DFT results

Calculations on TiPdGe (titanium palladium germanide) [P6̄2m] (uniaxial strain ε = +0.5% along [112̄0]) with r2SCAN yield a volume of 15.6 Å³/atom. Experiment gives unstrained TiPdGe (P-62m) a volume of 15.52 Å³/atom (293 K, diffraction).
Calculations on Ge₅C₃ [Cm] with PBEsol yield a bulk modulus of 116 GPa.
Calculations on CaBi₂ZrO₆ (calcium bismuth zirconium oxide) [R3̄] with MACE-MPA-0 (machine-learned potential) (remark: without LO-TO splitting) yield a highest zone-center phonon of 620 cm-1.
Calculations on La2Y2O4TeSe [Amm2] (-2% biaxial strain in the (001) plane) with HSE06 yield a computed band gap of 2.90 eV.
With HSE12s, we obtain for MoGeO₂ [R3̄m] (uniaxial strain ε = -2% along [112̄0]) (remark: without LO-TO splitting) a highest zone-center phonon of 605 cm-1.
With SCAN+rVV10, we obtain for In₂BNSb₂ [Cm] a density of states within about 0.2 eV of the Fermi level of 0.178 states/eV per atom.
With r2SCANh, we obtain for InBi₂O₄Br [P4/mmm] a computed smallest direct gap of 3.164 eV.
Calculations on the Ba-Mg-Ag compound Ba₂Mg₃Ag [R3̄m] with PBEsol yield a resistivity times mean free path, ρλ (in the basal plane) of 19.76 10⁻¹⁶ Ω m², a resistivity times mean free path, ρλ (along c) of 14.18 10⁻¹⁶ Ω m², a Poisson's ratio (Hill average) of 0.328, a longitudinal speed of sound in a polycrystal of 3.090 km/s, a transverse speed of sound in a polycrystal of 1.563 km/s and an elastic Debye temperature of 167.6 K.
Calculations on AgCu2SbSe4 [I-42m] with PET-MAD-S 1.6 (machine-learned potential) yield a shear modulus (Hill average) of 15.46 GPa, a Young's modulus (Hill average) of 42.63 GPa, an elastic constant C11 of 70.38 GPa, an elastic constant C12 of 54.64 GPa, an elastic constant C13 of 52.02 GPa and an elastic constant C33 of 70.79 GPa.
With evGW0@PBEsol, we obtain for NaIn₂GaI₄ (sodium indium gallium iodide) [P2/m] a computed band gap of 2.11 eV.
With PBEsol, we obtain for Pb5Si3 [Amm2] a computed band gap of 0.00 eV.
Calculations on the Pt-Cu-Al compound PtCuAl [P3̄m1] with PBEsol yield a volume of 13.5 Å³/atom.
Calculations on Pt₂Zn₂Si (platinum zinc silicide) [P3̄m1] with BLYP (remark: doubtful: it relaxed to a cell whose proportions differ from the given one's by over 8%) yield a volume of 17.2 Å³/atom.
Calculations on H2SO4 [C2/c] (at 6 GPa) with HSE06+D3(BJ) yield a computed smallest direct gap of 9.451 eV.
With HSE06, we obtain for the Pd-Zn-Hg compound Pd₁₀ZnHg [C2/m] a density of states within about 0.4 eV of the Fermi level of 0.811 states/eV per atom.
Calculations on BeZn₄Se₃Te₂ [Imm2] (uniaxial strain ε = -1.5% along [010]) with PBEsol yield a computed smallest direct gap of 1.263 eV.
Calculations on LiBSe₂ [I4̄2d] with r2SCAN+D3(BJ)-ATM yield a lowest optical phonon at the zone centre (negative if imaginary) of 95.18 cm⁻¹, a mean electronic relative permittivity of 5.800, a long-wavelength refractive index (mean over directions) of 2.408 and a birefringence (extraordinary less ordinary index) of 0.016.
Calculations on K₂CdSnCl₆ (potassium cadmium tin chloride) [R3̄] with HISS+SOC yield a computed band gap of 3.60 eV.
Calculations on LuGe2NbO8 [I-4] with CAM-B3LYP yield a computed smallest direct gap of 7.812 eV, a shear modulus (Hill average) of 96.38 GPa, a Young's modulus (Hill average) of 252.9 GPa, an elastic constant C11 of 426.9 GPa, an elastic constant C12 of 180.9 GPa and an elastic constant C13 of 139.7 GPa.
With r2SCAN, we obtain for the Mo-Ru-Al compound Mo₂RuAl₃ [P6₃/mmc] a density of states within about 0.4 eV of the Fermi level of 0.519 states/eV per atom.
With SCAN, we obtain for AlClBrI [P2₁/m] a computed band gap of 4.03 eV.
With PBEsol, we obtain for SrLaPSe [R3m] (remark: doubtful) a mean electronic relative permittivity of 9.022 and a long-wavelength refractive index (mean over directions) of 3.004.
With SevenNet-l3i5 (machine-learned potential), we obtain for Ta₂Ti₃C₂N₃ [P3m1] a volume of 10.7 Å³/atom.
Calculations on B₃PAsSb [P3m1] with PBEsol yield a static dielectric constant of 10.7.